Simulation summary

Formula & Space group & Theory & Remark & Bulk modulus B_0 [GPa] & experiment \\
\hline
Y2Sc4InN7 & Cm, monoclinic & PET-OMAD-S (machine-learned potential) & - & 183 & - \\
Ti2NbCN2 & P3m1, trigonal & PET-OMAD-S (machine-learned potential) & - & 264 & - \\
Mo & Im-3m, cubic & SevenNet-0 (machine-learned potential) & - & 252 & bulk modulus 272.5 GPa (298 K, isothermal) \\
PtPdCo2Ge4 & Pm, monoclinic & PET-OMat-S (machine-learned potential) & - & 140 & - \\
ZnCr2O4 & I41/amd & rigid-ion Morse (force field) & doubtful & 197 & ZnCr2O4 (spinel, Fd-3m): bulk modulus 183.1 GPa \\
ordered Cd0.4Hg0.4Zn0.2Te & Imm2, orthorhombic & LDA & - & 50 & - \\
TlGeI3 & Cmcm, orthorhombic & PET-MAD-S 1.6 (machine-learned potential) & - & 19 & - \\
RbSrBr2I & P4/mmm, tetragonal & PBE+D3(BJ) & - & 17 & - \\
α-Sn & - & GFN1-xTB (tight binding) & - & 59 & bulk modulus 42.5 GPa (semiconducting form) \\
AuBiO2 & P4mm, tetragonal & PBE+D3(BJ) & - & 68 & - \\
Ba2SrZr3O9 & Cmmm, orthorhombic & rigid-ion Morse (force field) & - & 181 & - \\
As & Pm-3m, cubic & PBE+rVV10L & - & 84 & As (R-3m): bulk modulus 63.1 GPa (298 K) \\
InAl2Sb3 & I-4m2 & LDA & - & 53 & - \\
rock-salt ScN & Fm-3m & PET-OMat-S (machine-learned potential) & - & 196 & bulk modulus 221 GPa (powder, synchrotron XRD in a diamond anvil cell to 53.9 GPa) \\
Ga3NPAs & P3m1, trigonal & PET-MAD-S 1.6 (machine-learned potential) & - & 93 & - \\
NbMo7 & C2/m, monoclinic & MACE-MPA-0 (machine-learned potential) & - & 303 & - \\
ordered AlP0.25As0.75 & Pmm2, orthorhombic & GFN1-xTB (tight binding) & - & 69 & - \\
FeIr3 & Pm-3m, cubic & optB88-vdW & not the ground state & 271 & - \\
ordered Na3OBr0.5I0.5 & P4/mmm, tetragonal & GGA-PBE & - & 30 & - \\
ordered KI0.5Br0.5 & P4/mmm, tetragonal & r²SCAN & - & 14 & - \\
Ag2InGaO4 & P-6m2 & MACE-MPA-0 (machine-learned potential) & - & 111 & - \\
rock-salt LaSe & - & GGA-PBE & - & 69 & bulk modulus 74 GPa (powder, synchrotron X-ray diffraction in a diamond anvil cell) \\
wurtzite GaAs & - & RPBE+D3 & - & 66 & GaAs (cubic, F-43m): bulk modulus 75 GPa \\
hcp Al & P63/mmc, hexagonal & PET-OMat-S (machine-learned potential) & - & 76 & Al (fcc, Fm-3m): bulk modulus 77 GPa \\